Computed values

RhTe2 (space group Pa-3) by r2SCAN -> a 6.500 angstrom [expt.: a = 6.441 Å (C2, low temperature form)]
Pt2GeSi (space group Pmn21), (100) facet, 3.7 Å film by PBE -> WF 4.84 eV
MnP-type NiGe, (010) facet, 7.0 Å film by PBE -> WF 4.54 eV
BeTe (space group F-43m), (110) facet, 11.9 Å film by PBEsol -> ionization potential (IP) 5.24 eV
BiSbBr6 (space group R3), Bi-site Si (Si_Bi), 1 in 4 by HSE06@PBE (remark: doubtful) -> M_tot per cell 1 μB
HfZr2TiO8 (space group Cmmm), (010) facet, 10.3 Å film by PBE -> surface energy per unit area 0.87 J/m2
In2AsSb (space group P3m1), (11-20) surface, 4.5 Å film by revPBE+D3(BJ) -> ionization potential (IP) 5.09 eV
2H-Ge, (11-20) facet, 12.2 Å film, hydrogen-capped by RPBE -> ionization potential (IP) 4.23 eV
WCoAl (space group P3112), (0001) surface, 4.3 Å film by PBE -> WF 4.54 eV
Mg3CdO4 (space group Pm-3m) by PBEsol -> volume per atom 10.6 Å3/atom
Mn2AlB2 MAB phase by PBEsol -> a 2.876 angstrom, b 11.02 angstrom, c-axis length 2.804 angstrom, density ρ 5.922 g/cm3, average distance from each atom to its closest neighbor 1.996 angstrom, minimum interatomic distance 1.739 angstrom [expt.: a = 2.922, b = 11.072, c = 2.897 Å (powder XRD, on the paper's own axes)]
BAs (space group P63/mmc), 2D sheet, 1 layer by HSE06 -> ionization potential (IP) 5.21 eV
MgZnSe2 (space group P3m1), (11-20) facet, 4.1 Å film by PBE -> electron affinity 3.34 eV
tetragonal YOCl (space group P4/nmm), (100) facet, 3.9 Å film by PBE -> average distance from each atom to its closest neighbor 2.404 angstrom, vertical distance between the film's topmost and bottommost nuclei 2.914 angstrom, minimum interatomic distance 2.167 angstrom
ScGe (space group Cmcm), (001) facet, 16.8 Å film by PBEsol -> average distance from each atom to its closest neighbor 2.653 angstrom, vertical distance between the film's topmost and bottommost nuclei 15.31 angstrom, minimum interatomic distance 2.520 angstrom
3C-AlN, N-site Se (Se_N), 1 in 27 by PBEsol -> a 4.420 angstrom, average nearest-neighbor distance at the 4-coordinate dopant site 2.272 angstrom, relative variation of the volume per atom 2.930 %
Co2GeSi (space group P21), (001) facet, 13.5 Å film by PBE -> WF 4.49 eV
orthorhombic PtSi, (010) facet, 7.2 Å film by r2SCAN -> WF 4.93 eV [expt.: PtSi (Pnma): work function = 5.4 eV (300 K)]
InGa2Al3N6 (space group P3m1) by HSE06@PBE -> calculated max. energy gap near EF 2.395 eV, calculated E_LUMO − E_HOMO 2.395 eV
rhombohedral Bi (space group R-3m), (11-20) surface, 6.8 Å film by PBEsol -> ionization potential (IP) 4.48 eV
α-quartz SiO2, (0001) facet, 5.4 Å film by RPBE (remark: doubtful: it includes the strain energy of another functional's geometry) -> surface energy per unit area 2.07 J/m2 [expt.: SiO2 (quartz, P3121): mean surface energy = 0.78 J/m² (powder)]
TiCrSe2 (space group P-3m1) by PBE -> net magnetic moment μ 0.99 μB per atom
MgCd3O4 (space group Cm), (010) facet, 8.9 Å film by PBE -> surface energy per unit area 0.78 J/m2
CdGePAs (space group R3m) by PBEsol -> heat of formation 0.01 eV per atom
BiSbSe3, sheet by HSE06 -> calculated energy gap 1.11 eV
Si4C3Ge (space group P-43m), Ga substituting for Si, 1 in 32 by LDA (remark: doubtful: it includes the strain energy of another functional's geometry) -> substitution energy E_sub 0.98 eV
BaSi (space group Cmcm), (100) surface, 7.6 Å film by PBE+D3 (remark: doubtful: it includes the strain energy of another functional's geometry) -> surface energy per unit area 0.92 J/m2
InN, (11-20) facet, 3.6 Å film by PW91 (remark: doubtful: it includes the strain energy of another functional's geometry) -> surface energy per unit area 1.05 J/m2
MoSeTe (space group P-6m2), Se-site Bi (Bi_Se), 1 in 8 by PBE (remark: doubtful: it includes the strain energy of another functional's geometry) -> substitution energy E_sub 1.93 eV
SnSi3O8 (space group Pmmm), Si-site Ag (Ag_Si) (site 1 of 3), 1 in 9 by PBEsol -> a 2.858 angstrom, b 6.232 angstrom, c-axis length 6.245 angstrom, average nearest-neighbor distance at the 6-coordinate dopant site 2.009 angstrom, relative variation of the volume per atom 3.595 %
InGaAs2 (space group P3m1), (11-20) facet, 6.3 Å film by r2SCAN+D3(BJ) -> electron affinity 4.35 eV
TiCu2, (001)-cut slab, about 9 Å thick (on the ordered crystal's own axes), with Si for the outermost Cu by PBEsol -> near-Fermi-level density of states (DOS, window half-width ≈ 0.2 eV) 0.717 states/eV per atom